First-principles data

crystal & space group & system & functional & remark & V/N [Å³/atom] & experiment \\
\hline
Ti4Mo & C2/m & - & r2SCAN & - & 16.7 & - \\
AlGa$_{3}$AsSb$_{3}$ & Pmm2, No. 25 & - & PET-MAD-S 1.6 (machine-learned potential) & - & 27.3 & - \\
wurtzite InP & - & +1.5% strain applied along the [1-100] axis & r2SCAN & - & 25.9 & unstrained InP (F-43m): volume 25.41 Å³/atom (diffraction) \\
RbBrF$_{2}$ & P6$_{3}$/mmc, No. 194 & under biaxial strain of +1% in the (0001) plane & r2SCAN & - & 27.2 & - \\
Cu$_{2}$ZnGeSe$_{3}$Te & Cm, No. 8 & - & PET-OMat-S (machine-learned potential) & - & 23.8 & - \\
Ba4SbAs & Cmcm & - & GAM & - & 44.2 & - \\
YAuInGa$_{4}$ & P4/mmm, No. 123 & - & r2SCAN & - & 20.2 & - \\
ScZrMn$_{4}$ & F-43m, No. 216 & - & HSE06 & doubtful & 19.6 & - \\
Mn$_{3}$ZnN antiperovskite & - & - & MACE-MPA-0 (machine-learned potential) & - & 11.1 & volume 11.88 Å³/atom (diffraction) \\
Ba$_{2}$CdIn & Fm-3m, No. 225 & - & HSE06 & - & 38.9 & - \\
YNiB2 & Amm2 & at 4 GPa & r2SCAN & - & 13.2 & - \\
wurtzite BeSe & P6$_{3}$mc, No. 186 & under biaxial strain of +1.5% in the (11-20) plane & WC & - & 17.4 & - \\
normal spinel MgAl$_{2}$O$_{4}$ & - & -0.8% strain applied along the [110] axis & PBEsol & - & 9.5 & unstrained MgAl2O4 (Fd-3m): volume 9.87 Å³/atom (diffraction) \\
In2GaTe3 & P-3m1 & -2% biaxial strain in the (0001) plane & PBEsol & - & 27.1 & - \\
NaIn$_{2}$I$_{3}$ & Immm, No. 71 & under biaxial strain of -4.5% in the (010) plane & PBEsol & - & 34.6 & - \\
LiSrP & P-6m2 & -2.4% biaxial strain in the (11-20) plane & AM05 & - & 21.4 & - \\